DFT results

crystal	space group	system	functional	remark	result	experiment
MnFe2Al4	R-3m	under an applied pressure of 10 GPa	GGA-PBEsol	doubtful	lattice parameter along the a axis 4.063 Å; cell parameter along the c axis 18.12 Å; D_calc 5.280 g/cm^3; average nearest-neighbor distance 2.382 Å; shortest Mn–neighbor distance in the first coordination shell 2.451 Å; distance from Mn to its farthest first-shell neighbor 2.646 Å	-
Mn6CN2	P-31m	at 10 GPa	GGA-PBEsol	-	lattice parameter along the a axis 4.659 Å; cell parameter along the c axis 4.296 Å; D_calc 7.600 g/cm^3; average nearest-neighbor distance 1.890 Å	-
ordered Hf0.2Zr0.8N	I4/mmm	under biaxial strain of +2.4% in the (001) plane	r²SCAN	-	lattice parameter along the a axis 3.307 Å; cell parameter along the c axis 22.66 Å; D_calc 8.220 g/cm^3; average nearest-neighbor distance 2.254 Å; shortest N–neighbor distance in the first coordination shell 2.223 Å; distance from N to its farthest first-shell neighbor 2.339 Å	-
HfTiSe2Te2	P3m1	at 1.5 GPa	r2SCAN+rVV10	-	lattice parameter along the a axis 3.737 Å; cell parameter along the c axis 12.62 Å; D_calc 6.960 g/cm^3; average nearest-neighbor distance 2.670 Å	-
As3N5	C2/c	under an applied pressure of 5 GPa	r²SCAN	-	lattice parameter along the a axis 8.740 Å; b-axis length 6.088 Å; cell parameter along the c axis 9.734 Å; D_calc 4.220 g/cm^3; average nearest-neighbor distance 1.720 Å; shortest As–neighbor distance in the first coordination shell 1.657 Å	-
SrPdSi2	Cmcm	-	r²SCAN	-	lattice parameter along the a axis 4.426 Å; b-axis length 17.69 Å; cell parameter along the c axis 4.109 Å; D_calc 5.165 g/cm^3; average nearest-neighbor distance 2.640 Å	-
Mg2Ni2Al	Immm	-	r²SCAN	-	lattice parameter along the a axis 3.825 Å; b-axis length 5.108 Å; cell parameter along the c axis 7.705 Å; D_calc 4.257 g/cm^3; average nearest-neighbor distance 2.485 Å; shortest Al–neighbor distance in the first coordination shell 2.347 Å	-
CoPd4Ni8	C2/m	-	GGA-PBEsol	-	lattice parameter along the a axis 8.081 Å; b-axis length 3.611 Å; cell parameter along the c axis 10.54 Å; D_calc 10.34 g/cm^3; average nearest-neighbor distance 2.521 Å; lattice angle β of the conventional cell 94.55 deg	-
TaRuCoGa	F-43m	-1% biaxial strain in the (111) plane	GGA-PBEsol	-	lattice parameter along the a axis 6.003 Å; D_calc 12.61 g/cm^3; average nearest-neighbor distance 2.586 Å; shortest Co–neighbor distance in the first coordination shell 2.583 Å; distance from Co to its farthest first-shell neighbor 2.648 Å; lattice strain Δd/d0 of the (111) planes 0.879 %	-
ilmenite-type ZnSnO3	R-3	-0.5% uniaxial strain along [0001]	r²SCAN	-	lattice parameter along the a axis 5.316 Å; cell parameter along the c axis 14.01 Å; D_calc 6.746 g/cm^3; average nearest-neighbor distance 2.033 Å; shortest Zn–neighbor distance in the first coordination shell 2.031 Å; distance from Zn to its farthest first-shell neighbor 2.291 Å	unstrained ZnSnO3 (ilmenite, R-3): a = 5.284, c = 14.091 Å (powder X-ray diffraction)
In7P2As2Sb3	R3m	-	r²SCAN	-	lattice parameter along the a axis 4.415 Å; cell parameter along the c axis 75.87 Å; D_calc 5.370 g/cm^3; average nearest-neighbor distance 2.657 Å	-
ordered Cs0.5K0.5HBr2	I422	-	HSE	-	lattice parameter along the a axis 7.653 Å; cell parameter along the c axis 9.012 Å; D_calc 3.106 g/cm^3; average nearest-neighbor distance 2.190 Å	-
tetracobalt nitride	Pm-3m	under an applied pressure of 8 GPa	r²SCAN	-	lattice parameter along the a axis 3.669 Å; D_calc 8.399 g/cm^3; average nearest-neighbor distance 1.986 Å; shortest N–neighbor distance in the first coordination shell 1.834 Å; distance from N to its farthest first-shell neighbor 1.834 Å; volume change -3.189 %	Co4N (Pm-3m) at ambient pressure: a = 3.738 Å
K2Li4SbAs	Pmm2	-	r²SCAN	-	lattice parameter along the a axis 4.594 Å; b-axis length 6.891 Å; cell parameter along the c axis 6.408 Å; D_calc 2.477 g/cm^3; average nearest-neighbor distance 2.800 Å; shortest K–neighbor distance in the first coordination shell 3.386 Å	-
VRu2MoN4	P3m1	-	r²SCAN	-	lattice parameter along the a axis 2.805 Å; cell parameter along the c axis 11.47 Å; D_calc 8.603 g/cm^3; average nearest-neighbor distance 2.039 Å	-
AgCoTiO4	Pnma	-	PBE+U	-	lattice parameter along the a axis 9.624 Å; b-axis length 6.621 Å; cell parameter along the c axis 5.346 Å	-
C20H12F2N4O4	C2/c	under biaxial strain of +1.5% in the (100) plane	rVV10	-	lattice parameter along the a axis 10.08 Å; b-axis length 9.741 Å; cell parameter along the c axis 17.43 Å; D_calc 1.617 g/cm^3; average nearest-neighbor distance 1.186 Å; shortest N–neighbor distance in the first coordination shell 1.337 Å	C20H12F2N4O4 (C2/c): a = 10.8, b = 9.616, c = 17.421 Å (single crystal, 293 K, single-crystal diffraction, on the paper's own axes)
C10H6S2	P-1	under an applied pressure of 0.5 GPa	HSE06+D3	-	lattice parameter along the a axis 5.721 Å; b-axis length 7.603 Å; cell parameter along the c axis 9.491 Å; D_calc 1.576 g/cm^3; average nearest-neighbor distance 1.220 Å; shortest S–neighbor distance in the first coordination shell 1.717 Å	-
Ba2RuFeO6	Fm-3m	+1.5% axial strain in the [111] direction	r²SCAN	-	lattice parameter along the a axis 8.056 Å; D_calc 6.703 g/cm^3; average nearest-neighbor distance 2.159 Å; shortest Ba–neighbor distance in the first coordination shell 2.831 Å; distance from Ba to its farthest first-shell neighbor 2.868 Å; mean transverse strain ε_trans -0.356 %	-
ordered Pb2CdO2Br0.5Cl1.5	P1	under biaxial strain of +0.75% in the (010) plane	r2SCAN+rVV10	-	lattice parameter along the a axis 6.491 Å; b-axis length 6.980 Å; cell parameter along the c axis 7.703 Å; D_calc 7.043 g/cm^3; average nearest-neighbor distance 2.372 Å; shortest O–neighbor distance in the first coordination shell 2.156 Å	-
PtAgCuAl	Pmmm	-	r²SCAN	doubtful	lattice parameter along the a axis 3.553 Å	-
Mg2ZrCu	I4/mmm	-	r²SCAN	-	lattice parameter along the a axis 4.450 Å; cell parameter along the c axis 15.42 Å; D_calc 4.424 g/cm^3; average nearest-neighbor distance 2.828 Å; minimum Cu–neighbor distance d_min 2.705 Å	-
Mg2Ti2Ir2InAl	P-4m2	-1% biaxial strain in the (001) plane	HSE	-	lattice parameter along the a axis 4.389 Å; cell parameter along the c axis 6.451 Å; D_calc 8.961 g/cm^3; average nearest-neighbor distance 2.693 Å; shortest Ti–neighbor distance in the first coordination shell 2.663 Å; distance from Ti to its farthest first-shell neighbor 3.226 Å	-
MnNi5Cu6	Immm	under an applied pressure of 3 GPa	r²SCAN	-	lattice parameter along the a axis 3.522 Å; b-axis length 7.103 Å; cell parameter along the c axis 10.58 Å; D_calc 9.159 g/cm^3; average nearest-neighbor distance 2.467 Å; shortest Ni–neighbor distance in the first coordination shell 2.458 Å	-
PdAu3Ga6	P3m1	-	r²SCAN	-	lattice parameter along the a axis 4.023 Å; cell parameter along the c axis 13.08 Å; D_calc 10.11 g/cm^3; average nearest-neighbor distance 2.589 Å; shortest Pd–neighbor distance in the first coordination shell 2.531 Å; distance from Pd to its farthest first-shell neighbor 2.734 Å	-
Mg2Sc3MnS8	R-3m	under an applied pressure of 3 GPa	GGA-PBEsol	-	lattice parameter along the a axis 7.343 Å; cell parameter along the c axis 17.78 Å; D_calc 2.969 g/cm^3; average nearest-neighbor distance 2.420 Å; shortest Sc–neighbor distance in the first coordination shell 2.518 Å; distance from Sc to its farthest first-shell neighbor 2.537 Å	-
MgLa3Ru	Pm-3m	-	r²SCAN	-	lattice parameter along the a axis 5.530 Å; D_calc 5.323 g/cm^3; average nearest-neighbor distance 2.994 Å; shortest Mg–neighbor distance in the first coordination shell 3.910 Å; distance from Mg to its farthest first-shell neighbor 3.910 Å	-
tungsten diarsenide	C2/m	under biaxial strain of +2.4% in the (100) plane	r²SCAN	-	lattice parameter along the a axis 9.042 Å; b-axis length 3.431 Å; cell parameter along the c axis 7.899 Å; D_calc 10.50 g/cm^3; average nearest-neighbor distance 2.549 Å; shortest As–neighbor distance in the first coordination shell 2.428 Å	WAs2 (C2/m): a = 9.085, b = 3.318, c = 7.69 Å (powder, X-ray diffraction, on the paper's own axes)
ScNi2Pt2Au	Imm2	-	r²SCAN	-	lattice parameter along the a axis 4.864 Å; b-axis length 5.292 Å; cell parameter along the c axis 6.965 Å; D_calc 13.88 g/cm^3; average nearest-neighbor distance 2.592 Å; shortest Sc–neighbor distance in the first coordination shell 2.896 Å	-
Hg3Bi2S2Cl8	C2/m	-	r2SCAN+D3(BJ)	-	lattice parameter along the a axis 13.03 Å; b-axis length 7.427 Å; cell parameter along the c axis 9.291 Å; D_calc 5.681 g/cm^3; average nearest-neighbor distance 2.588 Å; lattice angle β of the conventional cell 117.2 deg	a = 12.938, b = 7.383, c = 9.261 Å (on the paper's own axes); Hg3Bi2S2Cl8 (monoclinic): density = 5.744 g/cm³ (calculated from X-ray cell)
CoTi3Cu4	P4mm	-	r²SCAN	-	lattice parameter along the a axis 3.661 Å; cell parameter along the c axis 7.814 Å; D_calc 7.242 g/cm^3; average nearest-neighbor distance 2.560 Å; shortest Ti–neighbor distance in the first coordination shell 2.589 Å; distance from Ti to its farthest first-shell neighbor 2.860 Å	-
Cu2CdSiS4	Pmn21	under biaxial strain of -0.75% in the (010) plane	HSE	-	lattice parameter along the a axis 7.584 Å; b-axis length 6.549 Å; cell parameter along the c axis 6.220 Å; D_calc 4.255 g/cm^3; average nearest-neighbor distance 2.227 Å; shortest S–neighbor distance in the first coordination shell 2.131 Å	Cu2CdSiS4 (Pmn21): a = 7.609, b = 6.481, c = 6.249 Å (single crystal, 296 K, single-crystal XRD, on the paper's own axes); unstrained Cu2CdSiS4 (orthorhombic, Pmn21): density = 4.27 g/cm³ (X-ray density)